Ca$_2$Sc$_7$Ni$_6$Bi$_7$Te$_2$ (I-4m2, tetragonal) (nonmagnetic calculation) was studied in r2SCAN, where its average volume per atom equals 22.6 Å3/atom.

Y6Ni2Rh (Immm) was studied in r2SCAN, where its average volume per atom equals 23.9 Å3/atom.

ThAsH (P6$_3$/mmc, hexagonal) was studied in r2SCAN, where its average volume per atom equals 18.6 Å3/atom.

SrPbZnWO6 (I-4) was studied in PBEsol, where its average volume per atom equals 12.5 Å3/atom.

InPb2 (P-3m1) was studied in r2SCAN, where its average volume per atom equals 29.7 Å3/atom.

barium platinum silicide (Ba$_6$Pt$_2$Si) (P-3m1, trigonal) was studied in r2SCAN+rVV10, where its average volume per atom equals 46.9 Å3/atom.

Ag$_3$In$_4$AsS$_6$ (R3, rhombohedral) was studied in r2SCAN, where its average volume per atom equals 25.2 Å3/atom.

WMo(BO3)2 (R-3) was studied in r2SCAN+U, where its average volume per atom equals 10.2 Å3/atom.

Within r2SCAN, scandium zirconium beryllium boride (ScZr$_3$Be$_2$B$_6$) (P6/mmm, hexagonal) is found to have an average volume per atom of 10.9 Å3/atom.

Mo$_9$TcGe$_2$B$_4$ (Cm, monoclinic) (nonmagnetic calculation) was studied in r2SCAN, where its average volume per atom equals 12.8 Å3/atom.

Within r2SCAN, scandium titanium nitride (ScTiN$_2$) (P4/mmm, tetragonal) is found to have an average volume per atom of 10.3 Å3/atom.

yttrium carbide (Y$_4$C$_3$) (I-43d, cubic) was studied in r2SCAN, where its average volume per atom equals 17.5 Å3/atom.

thallium vanadium oxide (Tl$_2$V$_3$O$_7$) (C2/m, monoclinic) was studied in r2SCAN+U, where its average volume per atom equals 18.6 Å3/atom.

magnesium iron arsenide (MgFe$_2$As$_2$) (P-4m2, tetragonal) was studied in r2SCAN, where its average volume per atom equals 19.9 Å3/atom.

Within r2SCAN, Ti$_4$C$_2$ON (R-3m, rhombohedral) is found to have an average volume per atom of 9.9 Å3/atom.

SnIF (P2$_1$, monoclinic) was studied in r2SCAN, where its average volume per atom equals 29.2 Å3/atom.

Within r2SCAN, BeAlSiO$_3$N (Pca2$_1$, orthorhombic) is found to have an average volume per atom of 10.2 Å3/atom.

calcium hafnium sulfide (CaHfS$_3$) (Pnma, orthorhombic) was studied in r2SCAN+rVV10, where its average volume per atom equals 21.6 Å3/atom.

HgCd(CO$_3$)$_2$ (R-3, rhombohedral) was studied in HSE06, where its average volume per atom equals 12.0 Å3/atom.

Within r2SCAN, the Gd-Mn-Ni-Cu compound Gd$_2$Mn$_2$Ni$_6$Cu$_9$ (R-3m, rhombohedral) is found to have an average volume per atom of 13.2 Å3/atom.

radium palladium telluride (Ra$_6$PdTe$_3$) (P-3m1, trigonal) was studied in r2SCAN+rVV10, where its average volume per atom equals 51.5 Å3/atom.

Within r2SCAN, Ac$_4$SbS$_3$ (I4/mmm, tetragonal) is found to have an average volume per atom of 31.3 Å3/atom.

copper beryllium oxide (CuBe$_4$O$_5$) (P-4m2, tetragonal) was studied in r2SCAN+U, where its average volume per atom equals 7.6 Å3/atom.

gadolinium ruthenium oxide (Gd$_5$Ru$_2$O$_{12}$) (C2/m, monoclinic) was studied in r2SCAN, where its average volume per atom equals 13.6 Å3/atom.

Within r2SCAN, Ca$_3$Y$_2$Te$_3$Se$_2$ (R3m, rhombohedral) is found to have an average volume per atom of 28.6 Å3/atom.

Within r2SCAN, indium gallium vanadium oxide (InGaVO$_4$) (R3m, rhombohedral) is found to have an average volume per atom of 12.0 Å3/atom.

As2Se2S (C2/m) was studied in r2SCAN+rVV10, where its average volume per atom equals 23.7 Å3/atom.

Within r2SCAN, zircon ScVO$_4$ is found to have an average volume per atom of 11.7 Å3/atom. Experiment gives it a volume of 11.72 Å³/atom (diffraction).

Within rVV10, In$_2$AsTe$_4$ (R-3m, rhombohedral) is found to have an average volume per atom of 31.6 Å3/atom.

Within r2SCAN, scandium bismuth oxide (Sc$_2$BiO) (P4/nmm, tetragonal) is found to have an average volume per atom of 18.7 Å3/atom.

Within r2SCAN, BeB$_2$S$_4$ (I-4, tetragonal) is found to have an average volume per atom of 14.2 Å3/atom.

Within r2SCAN, cesium strontium oxide (Cs$_2$SrO$_2$) (Ibam, orthorhombic) is found to have an average volume per atom of 26.9 Å3/atom.